Calculated properties

rev-vdW-DF2 run on monoclinic HfZrI2Br2Cl2 (No. 5) finished: formation energy = -1.58 eV per atom
GGA-PBEsol run on rhombohedral MgPb3S4 (No. 166), neutral Va_S (next to 6 Pb), 32-atom cell, μ_i = μ_i(pure element) finished: formation energy = 2.03 eV
r²SCAN run on tetragonal Ba2Au(100) surface (No. 140), 15.7 Å thick finished: surface energy = 0.30 J/m²
GGA-PBEsol run on orthorhombic Sr2SnO4 (No. 64), Nb_Sn, 1 out of 4 (remark: doubtful: the moment doesn't fit the electron count, so bands are partly filled on this k-mesh) finished: calculated widest gap near the Fermi level = 3.334 eV, calculated gap between filled and empty levels = 0.000 eV [measured: undoped Sr2SnO4 (Cmce): optical gap = 4.6 eV (roughly, at an unstated temperature, by optical absorption)]
GGA-PBEsol run on rhombohedral Ba2MgAu (No. 160) finished: density of states within about 0.4 eV of the Fermi level = 0.946 states/eV per atom
SCAN+rVV10 run on monoclinic Ti4C3Sb (No. 12) (remark: doubtful: this method may have relaxed the cell to another structure than the given one) finished: density of states within about 0.4 eV of the Fermi level = 0.526 states/eV per atom
SCAN+rVV10 run on IrCoPtAl (P4mm), (110) surface, 3.9 Å film finished: net magnetic moment = 0.62 μB per atom
GGA-PBEsol run on monoclinic K2VBr6(001) surface (No. 12), 11.8 Å thick finished: calculated band gap = 0.00 eV
GGA-PBEsol run on Zr4AuGa (P4/mcc), (101) surface, 6.3 Å film finished: work function = 3.75 eV
HSE06 run on anti-K2NiF4-type K4OBr2(100) surface, 12.8 Å thick finished: surface energy = 0.18 J/m²
r²SCAN run on tetragonal Pu2Pt2In(100) surface (No. 127), 3.8 Å thick (remark: not the ground state) finished: work function = 2.70 eV
HSE06 run on hexagonal CaLaPt4Sn2 (No. 187), neutral Ca_La, 32-atom host supercell finished: density of states within about 0.4 eV of the Fermi level = 0.405 states/eV per atom
r2SCAN+D3(BJ) run on hexagonal LaHBr2 (No. 194) finished: volume = 25.4 Å³ per atom
r2SCAN+SOC run on ScRhPt2 (C2/m) finished: calculated band gap = 0.00 eV
r²SCAN run on trigonal MoP (No. 156), Lu_Mo, 1 out of 18 finished: substitution energy = -0.15 eV
r²SCAN run on tetragonal Au12AgZn3 (No. 123), neutral Ag_i, 32-atom host supercell finished: largest shift of a host atom = 1.875 Å
r2SCAN+D3(BJ) run on orthorhombic BeZn4Se3Te2 (No. 44), Li_Zn (site 2 of 4), 1 out of 12 finished: substitution energy = -0.28 eV
r2SCAN+D3(BJ) run on TlAu3O6 (C2/m) finished: hole mass (harmonic mean over directions) = 1.272 m_e
SOGGA run on ScAlO3, (010) film, ~8 Å thick, indexed on the ordered crystal's axes, outermost Sc replaced by In finished: ionization potential = 5.57 eV
r²SCAN run on tetragonal Hf2Si (No. 140), Co_Hf, 1 out of 16 finished: substitution energy = 2.48 eV
HSE06 run on MoAl5 (P6322), Hf substituting for Mo, 1 in 8 finished: density of states within about 0.4 eV of the Fermi level = 0.161 states/eV per atom
r²SCAN run on cubic Hf3ZrCN3 (No. 221), Cl_N, 1 out of 12 finished: substitution energy = 4.68 eV
HISS run on HfZrNb2Si2 (I4mm), Al substituting for Si (next to 4 Hf, 4 Nb and 1 Zr), 1 in 10 finished: density of states within about 0.4 eV of the Fermi level = 0.418 states/eV per atom
GGA-PBEsol run on rhombohedral Mg4PtSi2(11-20) surface (No. 166), 8.8 Å thick finished: work function = 3.93 eV
HSE06 run on monoclinic HgSbTeI(010) surface (No. 8), 10.6 Å thick finished: surface energy = 0.26 J/m²
GGA-PBEsol run on rhombohedral Ti4NbMo3C4 (No. 160) finished: density of states within about 0.4 eV of the Fermi level = 0.806 states/eV per atom
LDA run on MgZn4O5 (Immm) finished: volume = 9.4 Å³ per atom
LDA run on tetragonal Rh2CoAl3 (No. 123), neutral Rh_Co, 24-atom cell, μ_i = μ_i(pure element) finished: formation energy = -0.81 eV
GGA-PBEsol run on hexagonal Sc5Si3 (No. 193), Bi_Sc (8-fold site), 10% Bi substitution finished: density of states within about 0.4 eV of the Fermi level = 0.722 states/eV per atom
GGA-PBEsol run on monoclinic ScBi2AlO6 (No. 14) (remark: without LO-TO splitting) finished: highest zone-center phonon frequency = 659 cm⁻¹
r2SCAN+D3(BJ) run on cubic RuRhAlSi(110) surface (No. 216), 6.2 Å thick finished: density of states within about 0.2 eV of the Fermi level = 0.499 states/eV per atom
r²SCAN run on monoclinic Sr3Au2Sn2Pb2 (No. 8) finished: volume = 29.7 Å³ per atom